orthorhombic Nb₂Pd (Fmmm, no. 69) / DFT-r2SCAN / atomic volume 16.8 Å^3/atom
tetragonal ordered Sr₀.₂₅Ba₀.₇₅S (P4/mmm, no. 123) / PET-OMAD-S (machine-learned potential) (remark: without LO-TO splitting) / highest phonon wavenumber at q = 0 (without LO–TO splitting) 244 cm⁻¹
HfTiMnAu (P4mm) / HSE03 / mean density of states in a window of roughly ±0.2 eV centred on EF 0.632 states/eV per atom / avg. Fermi velocity vF 3.615 10⁵ m/s
chalcopyrite copper indium selenide / r2SCAN+rVV10 / atomic volume 24.2 Å^3/atom; vs experiment: volume 24.30 Å³/atom (293 K, diffraction)
trigonal CdZn₂S₃ (P31m, no. 157) / DFT-PBEsol / atomic volume 20.9 Å^3/atom
rhombohedral Y₂OH₄ (R3̄m, no. 166) / MACE-MPA-0 (machine-learned potential) / K0 108 GPa
hexagonal hafnium diboride / SCAN / mean density of states in a window of roughly ±0.4 eV centred on EF 0.095 states/eV per atom
SrBi2S6 (P-31m), +2% uniaxial strain along [1-100], other dimensions held / DFT-r2SCAN / ΔE vs. the undeformed cell 2.459 meV atom⁻¹ / σ_uniaxial (tensile > 0) 1.355 GPa